DFT results

Sb2Se3 in P21/c, temperature: 300 by HSE06+D3 => κL along the highest-κL direction (BTE, HSE06, 300 K) 1.74 W/(m·K), average lattice thermal conductivity without isotope scattering at 300 K from the Boltzmann transport equation using HSE06 1.38 W/(m·K), Γ_4ph/Γ_total of heat-carrying modes (300 K, BTE, HSE06) 7.2 %, phonon MFP at 50% of cumulative κL at 300 K from the HSE06 Boltzmann transport equation 22.0 nm, aa component of the lattice thermal conductivity tensor at 300 K (phonon Boltzmann equation, DFT-HSE06) 1.70 W/(m·K), lattice contribution to the thermal conductivity along b at 300 K (Boltzmann transport, HSE06 hybrid functional) 0.80 W/(m·K); vs expt.: Sb2Se3 (Pnma): thermal conductivity = 1 W/(m K) (300 K)
trigonal BaCa2O3 (barium calcium oxide) in P-3m1, temperature: 300 by DFT-HSE06 => κL along the highest-κL direction (BTE, HSE06, 300 K) 4.11 W/(m·K), average lattice thermal conductivity without isotope scattering at 300 K from the Boltzmann transport equation using HSE06 3.84 W/(m·K), Γ_4ph/Γ_total of heat-carrying modes (300 K, BTE, HSE06) 10.8 %, phonon MFP at 50% of cumulative κL at 300 K from the HSE06 Boltzmann transport equation 8.4 nm, aa component of the lattice thermal conductivity tensor at 300 K (phonon Boltzmann equation, DFT-HSE06) 4.11 W/(m·K), lattice contribution to the thermal conductivity along b at 300 K (Boltzmann transport, HSE06 hybrid functional) 4.11 W/(m·K)
tetragonal FeIrO4 (iron iridium oxide) in I41md, temperature: 300 by DFT-HSE06 (remark: without scattering by spins) => κL along the highest-κL direction (BTE, HSE06, 300 K) 17.95 W/(m·K), average lattice thermal conductivity without isotope scattering at 300 K from the Boltzmann transport equation using HSE06 17.58 W/(m·K), aa component of the lattice thermal conductivity tensor at 300 K (phonon Boltzmann equation, DFT-HSE06) 17.30 W/(m·K), lattice contribution to the thermal conductivity along b at 300 K (Boltzmann transport, HSE06 hybrid functional) 17.30 W/(m·K), phonon thermal conductivity along c at 300 K from Boltzmann transport calculations with the HSE06 hybrid functional 17.95 W/(m·K)
tetragonal Ga4GeSb2Te in I-42m, temperature: 300, grain: 2 by DFT-HSE06 => κL along the highest-κL direction (BTE, HSE06, 300 K) 13.51 W/(m·K), average lattice thermal conductivity without isotope scattering at 300 K from the Boltzmann transport equation using HSE06 13.31 W/(m·K), Γ_4ph/Γ_total of heat-carrying modes (300 K, BTE, HSE06) 10.3 %, phonon MFP at 50% of cumulative κL at 300 K from the HSE06 Boltzmann transport equation 128.0 nm, aa component of the lattice thermal conductivity tensor at 300 K (phonon Boltzmann equation, DFT-HSE06) 13.51 W/(m·K), lattice contribution to the thermal conductivity along b at 300 K (Boltzmann transport, HSE06 hybrid functional) 13.51 W/(m·K)
CdAl4As4Se in R3m by DFT-HSE06 => κL along the highest-κL direction (BTE, HSE06, 300 K) 21.79 W/(m·K)
Ag2InGaS4 in I-4, temperature: 300 by DFT-HSE06 => κL along the highest-κL direction (BTE, HSE06, 300 K) 1.39 W/(m·K), average lattice thermal conductivity without isotope scattering at 300 K from the Boltzmann transport equation using HSE06 1.36 W/(m·K), Γ_4ph/Γ_total of heat-carrying modes (300 K, BTE, HSE06) 29.7 %, phonon MFP at 50% of cumulative κL at 300 K from the HSE06 Boltzmann transport equation 48.5 nm, aa component of the lattice thermal conductivity tensor at 300 K (phonon Boltzmann equation, DFT-HSE06) 1.39 W/(m·K), lattice contribution to the thermal conductivity along b at 300 K (Boltzmann transport, HSE06 hybrid functional) 1.39 W/(m·K)
trigonal BaCu2SnSe4 (barium copper tin selenide) in P3121 by DFT-HSE06 => κL along the highest-κL direction (BTE, HSE06, 300 K) 0.94 W/(m·K)
In4SbP3 in Amm2, temperature: 300 by DFT-HSE06 => κL along the highest-κL direction (BTE, HSE06, 300 K) 20.24 W/(m·K), average lattice thermal conductivity without isotope scattering at 300 K from the Boltzmann transport equation using HSE06 17.47 W/(m·K), Γ_4ph/Γ_total of heat-carrying modes (300 K, BTE, HSE06) 15.5 %, phonon MFP at 50% of cumulative κL at 300 K from the HSE06 Boltzmann transport equation 227.9 nm, aa component of the lattice thermal conductivity tensor at 300 K (phonon Boltzmann equation, DFT-HSE06) 20.24 W/(m·K), lattice contribution to the thermal conductivity along b at 300 K (Boltzmann transport, HSE06 hybrid functional) 16.35 W/(m·K)
rhombohedral La3YO6 (lanthanum yttrium oxide) in R-3 by DFT-HSE06 => κL along the highest-κL direction (BTE, HSE06, 300 K) 7.37 W/(m·K)
monoclinic Ba2MnO3 (barium manganese oxide) in C2/c, temperature: 300 by DFT-HSE06 (remark: without scattering by spins) => κL along the highest-κL direction (BTE, HSE06, 300 K) 1.89 W/(m·K), average lattice thermal conductivity without isotope scattering at 300 K from the Boltzmann transport equation using HSE06 1.69 W/(m·K), aa component of the lattice thermal conductivity tensor at 300 K (phonon Boltzmann equation, DFT-HSE06) 1.56 W/(m·K), lattice contribution to the thermal conductivity along b at 300 K (Boltzmann transport, HSE06 hybrid functional) 1.65 W/(m·K), phonon thermal conductivity along c at 300 K from Boltzmann transport calculations with the HSE06 hybrid functional 1.88 W/(m·K)
Ba2ZnN2 in I4/mmm by DFT-HSE06 => κL along the highest-κL direction (BTE, HSE06, 300 K) 2.65 W/(m·K)
tetragonal Ca2BeN2 (calcium beryllium nitride) in I4/mmm by DFT-HSE06 => κL along the highest-κL direction (BTE, HSE06, 300 K) 15.58 W/(m·K)